Calculated properties

1. ordered YSc$_2$PAs$_{1.5}$Sb$_{0.5}$ (space group Cm): GGA-PBEsol longitudinal speed of sound in a polycrystal 5.620 km/s, transverse speed of sound in a polycrystal 3.254 km/s, elastic Debye temperature 387.7 K
2. La$_3$InO$_6$ (space group Cmc2$_1$), Cd$_{\mathrm{In}}$ center, 1 in 4: DD-PBE0 (remark: doubtful) theoretical widest gap near the Fermi level 2.636 eV
3. Ti$_3$Ru$_2$ (space group P4/mmm): GGA-PBEsol (remark: without LO-TO splitting) highest zone-center phonon 366 cm-1
4. InGa$_4$NAs$_4$ (11$\bar{2}$0) surface (space group R3m), 5.9 Å film: HISS electron affinity 4.33 eV
5. ZnVF5 (space group C2/c), neutral Zn interstitial, 28-atom cell: GGA-PBEsol net spin moment of the cell 10 μB, largest spin moment on one atom 2.007 μB
6. orthorhombic GdMnO$_3$: GGA-PBEsol (remark: not the ground state) largest spin moment on one atom 6.866 μB
7. Ba$_3$Ga$_2$GeSi (space group C2/c): GGA-PBEsol formation energy -0.53 eV/atom
8. YTi3Pd12 (space group P4/mmm), neutral Pd vacancy (site 5 of 5), 32-atom cell, from the pure elements: TM (remark: doubtful: it includes the strain energy of another functional's geometry) formation energy 2.60 eV
9. RaHN (space group I4mm), neutral H interstitial, 24-atom cell, from the pure elements: r²SCAN formation energy 1.56 eV
10. CoCuAl5 (space group R3m): vdW-DF-C09 magnetic moment 0.07 μB/atom
11. Ba$_2$GeTe$_2$F$_2$ (space group P$\bar{4}$m2), Vac$_{\mathrm{Ba}}^{0}$ center, 28-atom cell, from the pure elements: HSE (remark: doubtful: it includes the strain energy of another functional's geometry) formation energy 4.51 eV
12. Y3RhNi (space group P21/m): r2SCAN+rVV10 volume 22.7 Å³/atom
13. K2PtH4 (space group P42/mnm): HSE lattice constant a 5.619 Å, lattice constant c 8.210 Å, density 3.553 g/cm³, mean distance to the nearest neighbour 1.988 Å, shortest distance between two atoms 1.648 Å [observed: a = 5.582, c = 8.085 Å (diffraction)]
14. Sr$_3$PtPd$_8$ (space group C2/m), Ag$_{\mathrm{Pd}}$ center (7-fold site), 1 in 24: OFR2 density of states within about 0.4 eV of the Fermi level 0.623 states/eV per atom
15. AlNbO$_4$ (space group C2/c): HSE shortest distance between two atoms 1.816 Å
16. LaTi$_2$AlO$_6$ (space group Pmc2$_1$), Vac$_{\mathrm{Al}}^{0}$ center, 40-atom cell, from the pure elements: HSE (remark: doubtful: it includes the strain energy of another functional's geometry) formation energy -1.75 eV
17. Mg$_3$MoN$_3$ (space group Cmcm), C$_{\mathrm{N}}$ center (site 2 of 2), 1 in 12: N12 theoretical gap between filled and empty levels 0.000 eV
18. HfV3Bi2 (space group Cmcm): r²SCAN (remark: doubtful: the cell and its end members may not have kept one structure) energy of mixing from V2Bi and Hf2Bi in the I4/mmm structure -70.40 meV/atom
19. NaInTiF6 (space group P312), neutral F interstitial, 27-atom cell: GGA-PBEsol net spin moment of the cell 1 μB, largest spin moment on one atom 0.193 μB
20. Cd2GeAs4 (space group Pnma), Na substituting for Cd, 1 in 8: GGA-PBEsol theoretical gap between filled and empty levels 0.000 eV
21. Bi$_3$InSb$_2$Te$_9$, Vac$_{\mathrm{Te}}^{0}$ center (site 7 of 9) in a sheet, 30-atom cell: HISS theoretical widest gap near the Fermi level 0.797 eV, theoretical gap between filled and empty levels 0.797 eV
22. Ag2Ga2SSe3 (space group C2), (100) surface, 5.4 Å film: r²SCAN ionization potential 6.22 eV
23. Pd$_4$SnPb (space group Pmn2$_1$): WC (remark: doubtful: it includes the strain energy of another functional's geometry) energy of mixing from Pd2Sn and Pd2Pb in the Pnma structure 11.14 meV/atom
24. WPd$_6$In (space group P4/mmm), Vac$_{\mathrm{Pd}}^{0}$ center (next to 2 In, 8 Pd and 2 W), 32-atom cell, from the pure elements: PET-OMAD-S (machine-learned potential) formation energy 2.02 eV